Computed values

crystal & symmetry & system & method & remark & result & measured \\
\hline
orthorhombic InAl3P2As2 & Pmm2 & uniaxially strained by +0.8% along [100] & PBEsol+D3 & - & conduction-band effective mass 0.32 m₀ & - \\
SrAl2ZrO6 & Imm2 & +0.8% biaxial strain in the (001) plane & PBE & - & d_max from Al to its first coordination shell 2.093 Å; out-of-plane strain normal to (001) -0.435 % & - \\
hexagonal TaCrAlC & P6_3mc & - & MACE-MPA-0 (machine-learned potential) & - & C44 126.0 GPa; Poisson's ratio (Voigt–Reuss–Hill average) 0.250; longitudinal acoustic velocity (polycrystalline average) 6.336 km/s; shear sound speed (polycrystalline) 3.658 km/s; Debye temperature (elastic) 514.7 K & - \\
SnSi3O8 & Fmm2 & at 4 GPa & PBE & - & cell parameter a 5.442 Å; cell length b 13.02 Å; c 13.30 Å; D_calc 2.331 g/cc; average nearest-neighbor distance 1.634 Å; shortest O–neighbor distance in the first coordination shell 1.595 Å & - \\
orthorhombic Y2Ga3N5 & Immm & - & r2SCAN & - & D_calc 6.458 g/cc; average nearest-neighbor distance 2.177 Å; cell parameter a 3.175 Å; cell length b 4.677 Å; c 15.83 Å; mean Ga-site bond distance (CN = 6) 2.239 Å & - \\
trigonal Sc3InAl2N6 & P3m1 & P = 6 GPa & PET-OMAD-S (machine-learned potential) & without LO-TO splitting & top zone-centre optical mode 709 cm⁻¹ & - \\
monoclinic ordered PdSe0.5S1.5 & Pc & +0.8% biaxial strain parallel to (001) & rev-vdW-DF2 & - & d_max from S to its first coordination shell 2.353 Å; out-of-plane strain normal to (001) -0.235 % & - \\
monoclinic CoNiSi4 & C2/m & - & r2SCAN & - & mean density of states in a window of roughly ±0.4 eV centred on EF 0.175 states/eV per atom & - \\
trigonal PbSi7C8 & P3m1 & P = 20 GPa & GFN1-xTB (tight binding) & - & lowest zone-center optical phonon frequency (negative if imaginary) 56.80 cm⁻¹ & - \\
vacancy-ordered double perovskite Rb2SnCl6 & - & uniaxially strained by +1.5% along [110] & MACE-MPA-0 (machine-learned potential) & - & strain energy Es 0.247 meV/atom; uniaxial stress (tension positive) 0.165 GPa & - \\
chalcopyrite MgSnAs2 & - & - & PBEsol & - & C13 42.63 GPa; C33 68.13 GPa; C44 30.52 GPa; Poisson's ratio (Voigt–Reuss–Hill average) 0.316; longitudinal acoustic velocity (polycrystalline average) 4.257 km/s; shear sound speed (polycrystalline) 2.208 km/s & - \\
rutile SnO2 & - & - & PET-MAD-S 1.6 (machine-learned potential) & - & mean atomic volume 12.1 A^3/atom & volume 11.91 Å³/atom (diffraction) \\
tetragonal MnFeAs & P4/nmm & +1% biaxial strain parallel to (001) & PET-OMat-S (machine-learned potential) & - & strain energy Es 1.340 meV/atom; direction-averaged in-plane stress σip (positive for tension) 1.587 GPa & - \\
monoclinic Cd2Sc2AlGaO8 & Pm & - & PBEsol & - & direction-averaged hole mass mh (harmonic mean) 4.308 m₀ & - \\
orthorhombic PdNiGeSi & Pmc2_1 & - & PBEsol & - & mean atomic volume 13.8 A^3/atom & - \\
orthorhombic ordered W0.5Mo0.5Te2 & Pmmn & under uniaxial strain of +1.5% in the [001] direction, other dimensions fixed & PBE & - & direction-averaged hole mass mh (harmonic mean) 1.377 m₀ & - \\